Crystal	Symmetry	Method	Incompressibility [GPa]	experiment
RuNbSi2	Pbam, no. 55	r²SCAN	222	-
KCuHfS3	P21/m	r²SCAN	43	-
MoAlO4	C2/m, no. 12	r²SCAN	257	-
Ga3Cl7	Pna2_1, no. 33	r2SCAN+rVV10	12	-
Sr2CoVAsO3	P4/nmm	r²SCAN	105	-
W6TeBr3Cl7	R32, no. 155	r2SCAN+rVV10	13	-
Ru3Ir	P63/mmc	r²SCAN	352	-
Al16AgNi31Hf16	I-43m, no. 217	r²SCAN	172	-
Rh2CuTe4	Fd-3m, no. 227	r2SCAN+rVV10	87	-
RhScGe	P-62m, no. 189	r²SCAN	143	-
Ti5ScN4	Pmmm, no. 47	r²SCAN	196	-
Co4NbZr2Ge2Si2	Immm, no. 71	r²SCAN	179	-
ScWMo2	P4/nmm	PBEsol	152	-
PdBa2GeO6	Fm-3m, no. 225	r2SCAN+rVV10	161	-
MoNa2O4	Pnma, no. 62	r²SCAN	35	-
garnet-type Fe3Na3Te2O12	-	r2SCAN+U	100	-
In2MgTe4	I-4, no. 82	r2SCAN+rVV10	28	-
Ti19CuN20	Imma, no. 74	r²SCAN	289	-
GaIn4Nb2	P4/mbm, no. 127	r²SCAN	105	-
Ba5PS3	P2/m, no. 10	r2SCAN+rVV10	23	-
Al2Cu3Sc	Cmmm, no. 65	r²SCAN	121	-
orthorhombic Cr2Mo3O12	Pbcn	r²SCAN	44	Cr2Mo3O12 (monoclinic P2_1/a (alpha), P21/c): bulk modulus = 28.7 GPa (high-pressure synchrotron powder XRD)
ZnSi7AsP	R3m, no. 160	r2SCAN+rVV10	85	-
Sc2ZrN	P63/mmc	r²SCAN	103	-
TiLiIO6	R-3, no. 148	r2SCAN+rVV10	58	-
Hf5BN3	R-3m, no. 166	r²SCAN	219	-
Sc13TlTe20	C2/m, no. 12	r2SCAN+rVV10	24	-
SnInNi3Se2	R-3m, no. 166	r²SCAN	82	-
GaPt	P2_13, no. 198	r²SCAN	192	-
TaSe2Br2	C2/m, no. 12	r2SCAN+D4	25	-
Ti2S3	P6_3/mmc, no. 194	r2SCAN+rVV10	46	-
Ni2MgSi2	I4/mmm, no. 139	r²SCAN	132	-